ordered SrNi2Si1.5Ge0.5 (Amm2)
functional: r²SCAN
DOS within ~0.4 eV of EF: 0.568 states/eV per atom
highest Gamma-point phonon wavenumber of the calculated cell: 353.2 cm^-1
mixing enthalpy with respect to I4/mmm SrNi2Si2 and I4/mmm SrNi2Ge2: -1.496 meV per atom

Mo6AlGe (Pm-3)
functional: LDA
DOS within ~0.4 eV of EF: 0.454 states/eV per atom
modulus of rigidity (Hill average): 134.8 GPa
isotropic Young's modulus in the Voigt–Reuss–Hill (VRH) scheme: 344.7 GPa
highest Gamma-point phonon wavenumber of the calculated cell: 356.1 cm^-1
Poisson's ratio (Hill): 0.278
speed of sound (longitudinal, polycrystalline): 6.738 km/s

Re7Os (P-6m2)
functional: SG4
DOS within ~0.4 eV of EF: 0.784 states/eV per atom
enthalpy of mixing ΔH_mix with respect to pure P63/mmc rhenium and P63/mmc osmium: -31.33 meV per atom

Cu2Au3Sn (C2/m)
functional: GGA-PBEsol
DOS within ~0.4 eV of EF: 0.317 states/eV per atom
highest Gamma-point phonon wavenumber of the calculated cell: 166.8 cm^-1
mixing enthalpy with respect to C2/m Cu5Sn and C2/m Au5Sn: -11.56 meV per atom

Sr4InGa5Si2 (Imm2), on the lattice of Ba4InGa5Si2
functional: GGA-PBEsol
DOS within ~0.4 eV of EF: 0.410 states/eV per atom

AlB2-type tantalum diboride (P6/mmm)
functional: BEEF-vdW
DOS within ~0.4 eV of EF: 0.349 states/eV per atom
Drude plasma energy ħω_p averaged over directions: 8.981 eV
ωp (basal plane): 8.837 eV
bare c-axis plasma frequency ωp,c: 9.262 eV
direction-averaged ρλ: 5.830 10⁻¹⁶ Ω m²
(ρλ)_ab: 5.952 10⁻¹⁶ Ω m²

Cu2HgPbTe4 (I-42m)
functional: r²SCAN
DOS within ~0.4 eV of EF: 0.331 states/eV per atom

Hf2Nb7 (C2/m)
functional: LDA
DOS within ~0.4 eV of EF: 1.407 states/eV per atom

Ta2Al3Sn (Fmmm)
functional: r2SCAN-L
DOS within ~0.4 eV of EF: 0.388 states/eV per atom

MnGa4 (Im-3m)
functional: vdW-DF2
DOS within ~0.4 eV of EF: 0.485 states/eV per atom
maximum local spin moment: 1.752 Bohr magnetons
measured: ordered moment 0.8 μB (cubic PtHg4 type, for Mn, 1.5 K, neutron powder diffraction)

Rh2PdAuNi4Ge4 (I4mm), (001) in-plane biaxial strain of +1.6%, no out-of-plane cell relaxation
functional: v2-sregTM
DOS within ~0.4 eV of EF: 0.344 states/eV per atom

hexagonal titanium diboride
functional: optB88-vdW
DOS within ~0.4 eV of EF: 0.150 states/eV per atom
Drude plasma energy ħω_p averaged over directions: 3.536 eV
ωp (basal plane): 3.620 eV
direction-averaged ρλ: 23.39 10⁻¹⁶ Ω m²
(ρλ)_ab: 21.54 10⁻¹⁶ Ω m²
out-of-plane (c-axis) ρλ product: 28.26 10⁻¹⁶ Ω m²